With PET-OMat-S (machine-learned potential), we obtain for copper indium aluminum selenide (Cu2InAlSe4) (space group #40) a V/N of 23.7 Å³/atom.
Calculations on yttrium rhenium platinum silicide (Y2RePt3Si4) (space group #115) (+1.5% (001) biaxial strain) with r2SCAN+SOC yield a V/N of 17.3 Å³/atom.
Calculations on FeAlGe (space group I4mm) with DFT-PBEsol yield a V/N of 12.9 Å³/atom.
Calculations on Ca2LaGaCu2Se6 (space group #6) with DFT-PBEsol yield a V/N of 23.0 Å³/atom.
Calculations on TiAl3-type Pd3In (space group #139) with HSE12s yield a V/N of 16.0 Å³/atom.
Calculations on PNO2F6 (space group #12) (-2% (001) biaxial strain) with BLYP+D3(BJ) yield a V/N of 10.9 Å³/atom.
With DFT-PBEsol, we obtain for Al2TeO6 (space group #162) (+1.5% (11-20) biaxial strain) a V/N of 9.5 Å³/atom.
Experimentally, unstrained AgAlSe2 (I-42d) has a volume of 23.83 Å³/atom (diffraction). Calculations on chalcopyrite silver aluminum diselenide (space group #122) (-1% (001) biaxial strain) with DFT-HSE06 yield a V/N of 24.6 Å³/atom.
Calculations on Ni7PtSn8 intermetallic (space group #164) (ε_[1-100] = -0.75%, uniaxial) with CHGNet 0.3.0 (machine-learned potential) yield a V/N of 17.9 Å³/atom.
With MS0, we obtain for anti-CdI2-type CW2 a V/N of 12.4 Å³/atom.
With AM05, we obtain for Cd2HgSSe2 (space group #164) a V/N of 21.8 Å³/atom.
With DFT-PBEsol, we obtain for strontium copper titanium oxide (Sr3CuTiO6) (space group #15) a V/N of 13.5 Å³/atom.
With DFT-HSE06, we obtain for GePtO4 (space group #109) a V/N of 10.0 Å³/atom.
With DFT-PBEsol, we obtain for SiGeO4 (space group #82) a V/N of 15.4 Å³/atom.
With PET-OMAD-S+D3(BJ) (machine-learned potential), we obtain for Ge2H4O2SSe (space group Pc) (at 4 GPa) a V/N of 11.7 Å³/atom.
Calculations on VNi5 (space group F-43m) with SevenNet-l3i5 (machine-learned potential) yield a V/N of 11.4 Å³/atom.
With DFT-HSE06, we obtain for MgCd5S2Te4 (space group #156) a V/N of 31.5 Å³/atom.
With PET-OMAD-S (machine-learned potential), we obtain for K2Sn4SeS7 (space group P1) a V/N of 29.1 Å³/atom.
With r2SCAN+rVV10, we obtain for scandium titanium boride (ScTi2B6) (space group #191) a V/N of 9.0 Å³/atom.
With DFT-PBEsol, we obtain for Ti6RhPd (space group Pm-3) a V/N of 15.4 Å³/atom.
Calculations on VSnS3Se (space group #46) with DFT-r2SCAN yield a V/N of 22.3 Å³/atom.
With DFT-r2SCAN, we obtain for MgCd3S2Se2 (space group #160) a V/N of 21.0 Å³/atom.
With DFT (LDA), we obtain for H5PCl2 (space group #44) a V/N of 16.5 Å³/atom.
Calculations on PdNiIn2Bi intermetallic (space group #156) (+0.75% (10-10) biaxial strain) with PET-OMat-S (machine-learned potential) yield a V/N of 21.4 Å³/atom.